Computed values

Crystal & Space group & Case & Theory & Remark & Result & lab value \\
\hline
Sc2SbSe & Pnma & (100) surface, 16.9 Å film & DFT-HSE06 & - & density of states within about 0.2 eV of the Fermi energy 0.338 states/eV per atom & - \\
rock-salt chromium nitride & Fm3̄m, #225 & - & DFT-PBEsol & not the ground state & density of states within about 0.2 eV of the Fermi energy 1.243 states/eV per atom; mean magnitude of the group velocity on the Fermi surface 2.419 10⁵ m/s; spin polarisation in the vicinity of the Fermi level 57.29 %; highest spin moment of any atom 1.849 μ_B & ordered moment 2.4 μB (for Cr, in the orthorhombic phase below the Néel point, by neutron diffraction) \\
Y₄HfRh₅ intermetallic & P4/mmm, #123 & (110) facet, 9.4 Å thick layer & DFT-PBEsol & - & density of states within about 0.2 eV of the Fermi energy 0.702 states/eV per atom & - \\
titanium nickel phosphide (Ti₄Ni₂P₃) & Amm2, #38 & (010) facet, 16.1 Å thick layer & DFT-PBEsol & - & density of states within about 0.2 eV of the Fermi energy 0.624 states/eV per atom & - \\
Pd₂Au₂Bi intermetallic & P4/mbm, #127 & (100) facet, 14.5 Å thick layer & DFT-r2SCAN & - & density of states within about 0.2 eV of the Fermi energy 0.397 states/eV per atom & - \\
Zr₂V₃Ir intermetallic & P6₃/mmc, #194 & (101̄0) facet, 13.3 Å thick layer & DFT-PBEsol & - & density of states within about 0.2 eV of the Fermi energy 1.285 states/eV per atom & - \\
scandium hafnium nitride (Sc₅HfN₆) & C2/m, #12 & (010) facet, 4.7 Å thick layer & DFT-HSE06 & - & density of states within about 0.2 eV of the Fermi energy 0.165 states/eV per atom & - \\
lanthanum cobalt telluride (La₄CoTe₂) & I4/mmm, #139 & (100) facet, 7.3 Å thick layer & r2SCAN+rVV10 & - & density of states within about 0.2 eV of the Fermi energy 0.935 states/eV per atom & - \\
NbCo₅ intermetallic & Cmmm, #65 & (100) facet, 7.1 Å thick layer & DFT-HSE06 & - & density of states within about 0.2 eV of the Fermi energy 0.327 states/eV per atom; spin polarisation in the vicinity of the Fermi level 33.43 %; highest spin moment of any atom 2.205 μ_B & - \\
MoAl intermetallic & Fd3̄m, #227 & (001) facet, 9.3 Å thick layer & DFT (LDA) & doubtful & density of states within about 0.2 eV of the Fermi energy 0.514 states/eV per atom & - \\
Mg₂ZrTi intermetallic & P4mm, #99 & (110) facet, 4.2 Å thick layer & SCAN+rVV10 & - & density of states within about 0.2 eV of the Fermi energy 1.162 states/eV per atom & - \\
MgNi₂In₄ intermetallic & R3̄m, #166 & (101̄1) facet, 7.4 Å thick layer & DFT-PBEsol & doubtful & density of states within about 0.2 eV of the Fermi energy 0.576 states/eV per atom & - \\
CaTaIr intermetallic & P4/nmm, #129 & (101) facet, 11.2 Å thick layer & optPBE-vdW & - & density of states within about 0.2 eV of the Fermi energy 0.948 states/eV per atom & - \\
MgGa & P-6m2 & - & DFT-PBEsol & - & density of states within about 0.2 eV of the Fermi energy 0.368 states/eV per atom; mean magnitude of the group velocity on the Fermi surface 12.26 10⁵ m/s & - \\
(101̄0)-oriented vanadium surface & Im3̄m, #229 & 11.1 Å thick layer & HISS & - & density of states within about 0.2 eV of the Fermi energy 0.881 states/eV per atom & - \\
magnesium antimonide (Mg₅Sb) & Cmmm, #65 & - & r2SCAN+D3(BJ) & - & density of states within about 0.2 eV of the Fermi energy 0.372 states/eV per atom & - \\
LaGa₃ intermetallic & C2/m, #12 & (001) facet, 13.9 Å thick layer & HSEsol & - & density of states within about 0.2 eV of the Fermi energy 0.268 states/eV per atom & - \\
Nb₃Al₂ intermetallic & P4/mbm, #127 & (100) facet, 17.4 Å thick layer & DFT-r2SCAN & - & density of states within about 0.2 eV of the Fermi energy 0.579 states/eV per atom & - \\
Ti2NbZn & I4/mmm & (100) surface, 7.9 Å film & DFT-PBEsol & - & density of states within about 0.2 eV of the Fermi energy 1.328 states/eV per atom & - \\
RuZn3 & - & (100) film, about 7 Å thick, with Li for the outermost Zn & DFT-HSE06 & - & density of states within about 0.2 eV of the Fermi energy 0.274 states/eV per atom; spin polarisation in the vicinity of the Fermi level 34.04 %; highest spin moment of any atom 1.048 μ_B & - \\
Ca2Cu3O5 & Cmmm & - & DFT-HSE06 & - & density of states within about 0.2 eV of the Fermi energy 0.231 states/eV per atom & - \\
BaMg₂Ag₂Ga₂ intermetallic & R3̄m, #166 & (101̄1) facet, 11.6 Å thick layer & DFT-PBEsol & doubtful & density of states within about 0.2 eV of the Fermi energy 0.464 states/eV per atom & - \\
Ta4NbC4 & I4/m & (001) surface, 4.4 Å film & DFT-PBEsol & - & density of states within about 0.2 eV of the Fermi energy 0.500 states/eV per atom & - \\
Sn₄PSe₃ & I4/mmm, #139 & - & DFT-HSE06 & - & density of states within about 0.2 eV of the Fermi energy 0.340 states/eV per atom & - \\
WNi₂Cu intermetallic & P4/mmm, #123 & (110) facet, 5.6 Å thick layer & DFT-r2SCAN & - & density of states within about 0.2 eV of the Fermi energy 0.602 states/eV per atom & - \\
RuNi₃Cu₂ intermetallic & P3m1, #156 & (112̄0) facet, 3.8 Å thick layer & DFT-HSE06 & - & density of states within about 0.2 eV of the Fermi energy 0.287 states/eV per atom; spin polarisation in the vicinity of the Fermi level -11.78 %; highest spin moment of any atom 1.622 μ_B & - \\
Mg8Bi & I4/mmm & (100) surface, 4.9 Å film & MS-PBEl & doubtful & density of states within about 0.2 eV of the Fermi energy 0.650 states/eV per atom & - \\
Ti₄Nb₄Zn intermetallic & I4/mmm, #139 & - & BEEF-vdW & - & density of states within about 0.2 eV of the Fermi energy 1.274 states/eV per atom & - \\
W₅Mo₇ intermetallic & C2/m, #12 & (100) facet, 20.0 Å thick layer & DFT-PBEsol & - & density of states within about 0.2 eV of the Fermi energy 0.644 states/eV per atom & - \\
Sc3Rh2PdGa3 & P-62m & (10-10) surface, 18.6 Å film & optB88-vdW & doubtful & density of states within about 0.2 eV of the Fermi energy 0.690 states/eV per atom & - \\
LaPd₂Ga₂ intermetallic & P4/nmm, #129 & (100) facet, 8.8 Å thick layer & DFT-PBEsol & - & density of states within about 0.2 eV of the Fermi energy 0.696 states/eV per atom & - \\
WPd₃ intermetallic & Pmmn, #59 & (100) facet, 6.8 Å thick layer & DFT-r2SCAN & - & density of states within about 0.2 eV of the Fermi energy 0.859 states/eV per atom & - \\